{"formula": "Ti3C2Sn MAX phase", "sg": "P63/mmc", "xc": "PET-OMAD-S (machine-learned potential)", "E_f [eV/atom]": -0.9}
{"formula": "TaNbC", "sg": "No. 156", "case": "(0001)-plane biaxial strain: +1.5%", "xc": "PBEsol", "calculated VBM–CBM gap [eV]": 0.0}
{"formula": "FeCuMn4O8", "sg": "No. 216", "xc": "MS2", "remark": "not the ground state", "DOS near EF (about ±0.4 eV) [states/eV per atom]": 0.538, "degree of spin polarisation around EF [%]": -99.20, "largest local magnetic moment (spin contribution) [μ_B]": 3.689}
{"formula": "AlBNSb", "sg": "Cm", "case": "-1.5% uniaxial strain along [010]", "xc": "vdW-DF-cx", "volume per atom [Å³ per atom]": 16}
{"formula": "SiC7", "sg": "No. 215", "case": "(001) in-plane biaxial strain of +2%, no out-of-plane cell relaxation", "xc": "PBE", "remark": "without LO-TO splitting", "highest phonon wavenumber at q = 0 (without LO–TO splitting) [cm⁻¹]": 1171}
{"formula": "IrTe2", "sg": "P-3m1", "xc": "PBE+D3(BJ)", "DOS near EF (about ±0.2 eV) [states/eV per atom]": 0.569, "mean Fermi velocity ⟨vF⟩ [10⁵ m/s]": 6.054, "Drude plasma energy ħω_p averaged over directions [eV]": 5.282, "free-carrier plasma energy in the ab plane [eV]": 5.705, "Drude ħω_p (c-axis component) [eV]": 4.311, "product of resistivity and electron mean free path, averaged over directions [10⁻¹⁶ Ω m²]": 12.34, "measured": "plasma energy = 4.84 eV (roughly, in the basal plane, at 300 K, by optical reflectance, on a single crystal), plasma energy = 4.84 eV (single crystal, in the basal plane, 300 K, reflectance)"}
{"formula": "In4PSb3", "sg": "Pmm2", "xc": "PBEsol", "volume per atom [Å³ per atom]": 32}
{"formula": "GeZr2O6", "sg": "No. 21", "xc": "MACE-MPA-0+D3(BJ) (machine-learned potential)", "E_f [eV/atom]": -2.7}
{"formula": "Ru2CuAl6", "sg": "No. 12", "case": "under an applied pressure of 5 GPa", "xc": "PBE", "longest Ru–X distance (X = first-shell neighbor) [Å]": 3.191, "change in cell volume [%]": -3.272}
{"formula": "HfMoSe4", "sg": "No. 10", "xc": "LDA", "DOS near EF (about ±0.2 eV) [states/eV per atom]": 0.593}
{"formula": "ordered Ga1.5Al0.5O3", "sg": "No. 8", "case": "-2% [010] uniaxial strain", "xc": "PBEsol", "hole eff. mass (directional harmonic avg.) [m₀]": 3.687, "E_strain [meV atom⁻¹]": 3.901, "uniaxial stress (tension positive) [GPa]": -5.907}
{"formula": "Rb2MgCoF6", "sg": "No. 123", "xc": "PBE+U", "E_f [eV/atom]": -3.1}
{"formula": "Si2GeO6", "sg": "No. 21", "xc": "rigid-ion Morse (force field)", "volume per atom [Å³ per atom]": 15}
{"formula": "m-Li2ZrO3", "case": "(001)-plane biaxial strain: -0.5%", "xc": "PBE", "longest Li–X distance (X = first-shell neighbor) [Å]": 2.420, "out-of-plane strain ε⊥ for the (001) orientation [%]": 0.206}
{"formula": "ScIn2YN4", "sg": "P3m1", "xc": "PET-MAD-S 1.6 (machine-learned potential)", "bulk elastic modulus [GPa]": 115}
{"formula": "CuAsO2", "sg": "No. 71", "case": "under an applied pressure of 4 GPa", "xc": "MS2", "remark": "doubtful: it includes the strain energy of another functional's geometry", "enthalpy relative to the P3m1 phase [meV atom⁻¹]": -108.8}
{"formula": "MgLaYO4", "sg": "No. 107", "xc": "PBEsol", "volume per atom [Å³ per atom]": 13}
{"formula": "Eu5Re3Zn2", "sg": "No. 199", "xc": "PBE+U", "largest local magnetic moment (spin contribution) [μ_B]": 6.680}
{"formula": "TaVO5", "sg": "No. 11", "case": "under an applied pressure of 1.5 GPa", "xc": "r2SCAN+rVV10", "hole eff. mass (directional harmonic avg.) [m₀]": 2.429}
{"formula": "PbRuS4", "sg": "No. 65", "xc": "vdW-DF-cx", "magnetic moment [μB/atom]": 0.0}
{"formula": "ordered Sn0.5Ge0.5Se2", "sg": "No. 82", "case": "(001) in-plane biaxial strain of +1.5%, no out-of-plane cell relaxation", "xc": "HSE06@PBE", "calculated VBM–CBM gap [eV]": 2.2}
{"formula": "ordered Cd0.75Hg0.25Se0.5Te0.5", "sg": "No. 25", "xc": "Stillinger-Weber (force field)", "volume per atom [Å³ per atom]": 31}
{"formula": "Ta2NbC3", "sg": "No. 71", "case": "[100]–[010] shear strain: +3.6%", "xc": "r2SCAN", "DOS near EF (about ±0.2 eV) [states/eV per atom]": 0.304}
{"formula": "BeO", "sg": "No. 136", "case": "(001) in-plane biaxial strain of +2%, no out-of-plane cell relaxation", "xc": "PBE", "E_strain [meV atom⁻¹]": 7.915, "mean in-plane normal stress in the tension-positive convention [GPa]": 8.440}